compound & space group & measured & method & ΔEf [eV per atom] \\
\hline
Ta4Nb2Au3C3 & C2/c & - & DFT (r2SCAN) & -0.5 \\
Zr6PtGe2 & P-62m & - & DFT (r2SCAN) & -0.8 \\
Li6CuB4O10 & P1 & - & DFT (r2SCAN) & -2.3 \\
Zr4InGa & P4/mcc & - & DFT (r2SCAN) & -0.4 \\
Hf6ZrTi2 & P6/mmm & - & DFT (r2SCAN) & 0.0 \\
Rb3Na2IrO6 & C2/m & - & DFT (r2SCAN) & -1.3 \\
CuHF3 & P21/c & - & r²SCAN+U & -1.8 \\
Sc2Ti4Cu3N3 & C2/c & - & DFT (r2SCAN) & -1.1 \\
Hg(PF6)Cl & C2 & - & r²SCAN+rVV10 & -2.3 \\
V2AlC & R3m & V2AlC (P63/mmc): formation enthalpy = -188 kJ/mol, or -0.488 eV per atom (give or take 0.037, at 298 K, from a reaction's equilibrium temperature) & DFT (r2SCAN) & -0.6 \\
C10H16O5 & P21 & - & r²SCAN+rVV10 & -0.4 \\
C10H18N2NiO8 & P21/c & - & r²SCAN+rVV10 & -0.5 \\
K6Br3Cl2F & C2/m & - & r²SCAN+rVV10 & -2.2 \\
LaOsRhB2 & F222 & - & DFT (r2SCAN) & -0.7 \\
MgTiTeO6 & P-31c & - & DFT (r2SCAN) & -2.3 \\
LiInAlBr5 & C2/c & - & r²SCAN+rVV10 & -1.2 \\